Calculated properties

| formula | symmetry | system | method | remark | result | lab value |
|---|---|---|---|---|---|---|
| Nb1 Se1 Te1 | P3m1, #156 | -3.6% biaxial strain in the (0001) plane | PBE+D3(BJ) | - | D(E) averaged from about 0.4 eV below to about 0.4 eV above EF 0.825 states/eV per atom; energy difference ΔE with respect to the unstrained lattice 31.23 meV atom⁻¹; mean in-plane stress (negative in compression) -5.744 GPa | - |
| rock-salt hafnium mononitride | - | - | DFT-LDA | - | formation enthalpy -2.1 eV/atom | formation enthalpy = -369.3 kJ/mol, or -1.914 eV/atom (298 K) |
| Li2TaNbO6 | R3 | +1.5% biaxial strain in the (0001) plane | AM05 | - | computed Eg^dir 4.061 eV | - |
| zinc-blende SiGe | - | at 1 GPa | DFT (PBEsol) | without LO-TO splitting | highest Γ-point phonon frequency 414 cm⁻¹ | Si0.5Ge0.5 (diamond-type random alloy, Fd-3m): highest zone-centre phonon = 490 cm⁻¹ (film, 300 K, Raman scattering) |
| Co1 O6 Sc2 Sr2 | Cmce, #64 | - | PBE+U | - | net magnetic moment μ 0.3 μ_B/atom | - |
| Al1 B1 N2 | P4̄m2, #115 | -1.5% biaxial strain in the (001) plane | PBE+D3(BJ) | - | energy difference ΔE with respect to the unstrained lattice 5.952 meV atom⁻¹; mean in-plane stress (negative in compression) -7.867 GPa | - |
| Co3 Fe1 | C2/m, #12 | - | DFT-LDA | - | computed band gap 0.0 eV | - |
| Cu1 Mg1 O2 | P6̄m2, #187 | - | AM05 | - | electronic density of states at the Fermi level N(EF) 0.470 states/eV per atom; ⟨vF⟩ 2.834 10⁵ m/s; spin polarisation of the electronic states near the Fermi level 19.21 %; max. atomic spin moment ms 0.214 Bohr magnetons | - |
| wurtzite indium(III) phosphide | P6₃mc, #186 | - | DFT (PBE) | - | computed Eg^dir 0.535 eV | InP (P63mc): band gap = 1.42 eV (nanostructure, 300 K, photoluminescence) |
| WMoO5 | Amm2 | +1.2% biaxial strain in the (001) plane | DFT-LDA | - | atomic volume 13 Å³ per atom | - |
| zinc-blende InAs | F-43m | -0.8% biaxial strain in the (001) plane | GFN1-xTB (tight binding) | - | atomic volume 28 Å³ per atom | unstrained InAs (F-43m): volume = 27.79 Å³/atom (diffraction) |
| Hf2 N5 Ti2 Zr1 | R3m, #160 | - | r2SCAN meta-GGA | - | D(E) averaged from about 0.2 eV below to about 0.2 eV above EF 0.326 states/eV per atom | - |
| C1 N1 Ti1 W1 | P3, #143 | at 5 GPa | WC | - | D(E) averaged from about 0.4 eV below to about 0.4 eV above EF 0.349 states/eV per atom | - |
| Co3 Ru1 Si4 | R3, #146 | +0.75% biaxial strain in the (0001) plane | DFT (PBE) | - | net magnetic moment μ 0.1 μ_B/atom | - |
| Al2 Ti1 | Cmmm, #65 | - | r2SCAN meta-GGA | - | D(E) averaged from about 0.2 eV below to about 0.2 eV above EF 0.394 states/eV per atom | - |
| epsilon-NbN | P63/mmc | started as P63/mmc (form 1) | optB86b-vdW | - | computed band gap 0.0 eV | NbN (δ, cubic, Fm-3m): band gap = 0 eV (a metal, no gap) |
| Al1 Ga5 N6 | P31m, #157 | -0.75% biaxial strain in the (0001) plane | GFN1-xTB (tight binding) | - | atomic volume 13 Å³ per atom | - |
| spinel cadmium thiochromite | - | - | r2SCAN meta-GGA | - | atomic volume 19 Å³ per atom | volume = 19.05 Å³/atom (diffraction) |
| strontium titanium oxide (SrTiO₃) | Amm2, #38 | on the lattice of BaTiO3 | HSE06 hybrid DFT | - | computed band gap 3.9 eV | unstrained SrTiO3 (cubic perovskite, Pm-3m): band gap = 3.3 eV (indirect, approximate) |
| Ge3 Si1 | P4̄m2, #115 | -1% uniaxial strain along [001] | DFT (PBEsol) | - | energy difference ΔE with respect to the unstrained lattice 0.695 meV atom⁻¹; uniaxial tensile stress (negative in compression) -0.975 GPa | - |
| dibarium germanate (Ba₂GeO₄) | Pnma, #62 | on the lattice of Ba2SiO4 | r2SCAN meta-GGA | - | computed band gap 5.3 eV | - |
| Cd6 S1 Te5 | P4̄m2, #115 | - | Stillinger-Weber (force field) | - | K0 45 GPa | - |
| Al2 La1 O6 Y1 | R32, #155 | -1.2% uniaxial strain along [0001] | DFT (PBEsol) | - | computed Eg^dir 4.570 eV | - |
| fluorite-type PtGa₂ | Fm3̄m, #225 | - | DFT (PBEsol) | - | elastic stiffness c44 29.64 GPa; Poisson's ratio (Hill) 0.416; polycrystalline longitudinal elastic wave velocity vl 3.928 km s⁻¹; transverse elastic wave velocity in the polycrystal 1.490 km s⁻¹; Debye temperature derived from elastic moduli 194.3 K | - |